With r2SCAN meta-GGA, we obtain for YAu3Ga2 (C2/m) a computed electronic band gap of 0.0 eV.

Calculations on B1 ScN with HSE06 hybrid DFT yield a computed electronic band gap of 0.9 eV. As measured, ScN (Fm-3m) has a band gap of 0.9 eV.

Calculations on ScO2 (C2/m) with r2SCAN+rVV10 yield a computed electronic band gap of 4.0 eV.

With HSE06 hybrid DFT, we obtain for La$_2$CdO$_2$Se$_2$ (P4$_2$/nmc) a computed electronic band gap of 3.1 eV. Experimentally, it has a band gap of 3.3 eV (tetragonal, approximate).

Calculations on rocksalt PbSe with HSE06 hybrid DFT yield a computed electronic band gap of 0.8 eV. Experiment gives it a band gap of 0.26 eV (295 K, optical absorption edge).

With HSE06 hybrid DFT, we obtain for Ga4GeSb2Te (I-4) a computed electronic band gap of 0.9 eV.

Calculations on LuAlO$_3$ perovskite with PBE0 yield a computed electronic band gap of 8.5 eV.

Calculations on Ba2PBr (R-3m) with HSE06 hybrid DFT yield a computed electronic band gap of 1.9 eV.

Calculations on Cr$_7$RuN$_{16}$ (P$\bar{6}$m2) with HSE06 hybrid DFT yield a computed electronic band gap of 0.0 eV.

With DD-r2SCANH with spin-orbit coupling, we obtain for AgInW$_2$O$_8$ (P2/c) a computed electronic band gap of 4.0 eV. In the lab, AgInW2O8 (P2/c) shows a band gap of 3.12 eV (nanostructure, UV-vis diffuse reflectance).

With HSE06 hybrid DFT, we obtain for Zn(C$_4$H$_6$N$_2$)(HPO$_3$) (P2$_1$2$_1$2$_1$) a computed electronic band gap of 6.0 eV.

With HSE06 hybrid DFT, we obtain for Sr11CdV24O72 (Pm) a computed electronic band gap of 4.2 eV.

Calculations on SbSiTe3 (R-3) with HSE06 with spin-orbit coupling yield a computed electronic band gap of 0.7 eV. When it is measured, the band gap is 0.6 eV (powder, optical absorption edge).

Calculations on LiMoO$_2$(AsO$_4$) (Pna2$_1$) with HSE06 hybrid DFT yield a computed electronic band gap of 4.1 eV.

Calculations on AgTe$_5$ (P$\bar{1}$) with r2SCAN+D4 yield a computed electronic band gap of 0.0 eV.

With DD-r2SCANH with spin-orbit coupling, we obtain for Sr$_5$Sn$_2$P$_6$ (Pbam) a computed electronic band gap of 1.2 eV.

Calculations on Al7CrRu8O32 (P-1) with HSE06 hybrid DFT yield a computed electronic band gap of 0.9 eV.

Calculations on CaAgMg28Cr2O32 (Fmm2) with HSE06 hybrid DFT yield a computed electronic band gap of 2.4 eV.

Calculations on Hf$_8$As$_{16}$H (Pm) (no spin) with r2SCAN meta-GGA yield a computed electronic band gap of 0.0 eV.

With r2SCANh, we obtain for Cu$_8$AgAl$_{27}$As$_{18}$Se$_{18}$ (P$\bar{4}$m2) a computed electronic band gap of 2.0 eV.

Calculations on TiCu3Al (R-3m) with r2SCAN meta-GGA yield a computed electronic band gap of 0.0 eV.

With B3LYP, we obtain for Ca3MnZr4(AsO4)8 (I-42m) a computed electronic band gap of 4.4 eV.

Calculations on TlCa$_2$Cl$_5$ (P2$_1$/c) with r2SCAN+rVV10 yield a computed electronic band gap of 4.4 eV.

With r2SCAN meta-GGA, we obtain for Sr$_2$Pt$_7$AlAs$_3$ (I$\bar{4}$m2) a computed electronic band gap of 0.0 eV.

With HSE06 hybrid DFT, we obtain for Cu2MgO4 (I41/amd) a computed electronic band gap of 2.5 eV.

Calculations on ZnInON (Pca2$_1$) with HSE06 hybrid DFT yield a computed electronic band gap of 1.4 eV.

With DD-r2SCANH with spin-orbit coupling, we obtain for MoS$_2$ (P6$_3$/mmc) a computed electronic band gap of 1.2 eV.

Calculations on Cd$_3$BeSe$_4$ (P$\bar{4}$3m) with HSE06+D3 yield a computed electronic band gap of 2.2 eV.

Calculations on Ag$_2$PdF$_5$ (C2/c) with HSE06 hybrid DFT yield a computed electronic band gap of 2.7 eV.

With HSE06 hybrid DFT, we obtain for Sn(SO3)2 (Pa-3) (no spin) a computed electronic band gap of 4.6 eV.

Calculations on Rb24La7BiSb16O48 (P-3m1) with r2SCAN meta-GGA yield a computed electronic band gap of 3.2 eV.

Calculations on SrPb$_3$S$_4$ (R$\bar{3}$m) with HSE06+D3 yield a computed electronic band gap of 1.3 eV.